DFT (PBE) gives monoclinic ZrTiSe₄ in P2/c, #13 a volume of 25.5 Å³ per atom. As measured, ZrTiSe4 (P2/m) has a volume of 23.13 Å³/atom (diffraction).

EAM (force field) predicts that hexagonal close-packed Pt (biaxial ε_∥ = +4.5%, (0001) plane) has a volume of 15.5 Å³ per atom. In the lab, unstrained Pt (Fm-3m) shows a volume of 15.08 Å³/atom (diffraction).

DFT (PBEsol) gives rhombohedral SnSi₆C₇ in R3m, #160 (ε_[0001] = -2.4%, uniaxial) a volume of 10.9 Å³ per atom.

SevenNet-0 (machine-learned potential) gives cubic In₃GaSb₄ in P-43m, #215 a volume of 34.9 Å³ per atom.

DFT (PBEsol) gives orthorhombic K₆Cl₅Br in Cmmm, #65 a volume of 26.5 Å³ per atom.

PET-MAD-S 1.6 (machine-learned potential) predicts that TiSnO4 in Pnc2 has a volume of 11.1 Å³ per atom.

PET-OMAD-S (machine-learned potential) gives trigonal MgZnO₂ in P3m1, #156 (ordered P3m1 structure with 50% unlike-atom pairs) a volume of 11.9 Å³ per atom.

SevenNet-l3i5 (machine-learned potential) gives Pb2ZrHfO6 in P4mm a volume of 14.9 Å³ per atom.

DFT-LDA predicts that tetragonal BiCuSO in P4/nmm, #129 has a volume of 15.3 Å³ per atom.

MACE-MPA-0 (machine-learned potential) gives Pb3ZrTi2O9 in P4mm a volume of 14.7 Å³ per atom.

SevenNet-l3i5 (machine-learned potential) predicts that rhombohedral ScGaZnO₄ in R3m, #160 has a volume of 11.7 Å³ per atom.

rVV10 predicts that InAlP2 in P-4m2 (-1% biaxial strain in the (001) plane) has a volume of 23.5 Å³ per atom.

r2SCAN meta-GGA gives hcp Cu (ε_[11-20] = +3%, uniaxial) a volume of 11.7 Å³ per atom. In the lab, unstrained Cu (Fm-3m) shows a volume of 11.49 Å³/atom (180 K, diffraction).

SevenNet-0 (machine-learned potential) predicts that rhombohedral Ba₂OTe in R-3m, #166 (biaxial ε_∥ = +1.5%, (11-20) plane) has a volume of 31.7 Å³ per atom. Measurements on unstrained Ba2OTe (P4/nmm) find a volume of 31.49 Å³/atom (200 K, diffraction).

PET-MAD-S 1.6 (machine-learned potential) predicts that hcp Zn (remark: doubtful: it relaxed to a cell whose proportions differ from the given one's by over 8%) has a volume of 15.1 Å³ per atom. In experiments on it, the volume is 15.21 Å³/atom (diffraction).

PET-MAD-S 1.6 (machine-learned potential) gives monoclinic GeSi₃O₈ in P2/m, #10 (ε_[100] = +1%, uniaxial) a volume of 8.2 Å³ per atom.

MACE-MPA-0 (machine-learned potential) predicts that orthorhombic ZrTi₂N₃ in Immm, #71 (biaxial ε_∥ = -1%, (001) plane) has a volume of 10.4 Å³ per atom.

DFT (PBE) gives P2WO8 in Pnnm a volume of 14.0 Å³ per atom.

PET-OMat-S (machine-learned potential) predicts that Ti₂CSn MAX phase has a volume of 15.1 Å³ per atom.

DFT (PBE) gives tetragonal TiVO₄ in I-4m2, #119 (relaxed from I-4m2) a volume of 11.4 Å³ per atom.

DFT (PBE) predicts that tetragonal ZrTiO₄ in I4₁/amd, #141 (biaxial ε_∥ = +1%, (100) plane) has a volume of 12.7 Å³ per atom.

PET-OMat-S (machine-learned potential) predicts that monoclinic Pt₃NiGe₂Si₂ in Pm, #6 (biaxial ε_∥ = +1%, (100) plane) has a volume of 15.5 Å³ per atom.

PBE+D3(BJ) predicts that triclinic In₂GaAlP₄ in P1, #1 (ordered Cm structure with 54% unlike-atom pairs) has a volume of 22.9 Å³ per atom.

r2SCAN meta-GGA gives trigonal Li₂ClBr in P3m1, #156 a volume of 22.9 Å³ per atom.

SevenNet-0 (machine-learned potential) predicts that tetragonal La₂MoFeGe₂ in P-4m2, #115 (remark: doubtful: it relaxed to a cell whose proportions differ from the given one's by over 8%) has a volume of 22.3 Å³ per atom.

PET-OMAD-S (machine-learned potential) predicts that PdPtSi2 in Pmn21 (+3% biaxial strain in the (001) plane) has a volume of 15.1 Å³ per atom.

DFT (PBEsol) gives Ga3AlO6 in R3 (-1.2% uniaxial strain along [1-100]) a volume of 9.4 Å³ per atom.

PBE+D3(BJ) predicts that trigonal WMoS₂Te₂ in P3m1, #156 (biaxial ε_∥ = -0.75%, (0001) plane) has a volume of 20.4 Å³ per atom.

LAK gives rhombohedral Zn₂SeTe in R3m, #160 a volume of 27.0 Å³ per atom.

PET-OMAD-S (machine-learned potential) gives rhombohedral MgScGaO₄ in R3m, #160 a volume of 11.2 Å³ per atom.

DFT (PBEsol) gives orthorhombic GeBi₂SeTe₃ in Imm2, #44 a volume of 31.7 Å³ per atom.

EAM (force field) gives rhombohedral Co₂AgCu₂ in R-3m, #166 a volume of 12.9 Å³ per atom.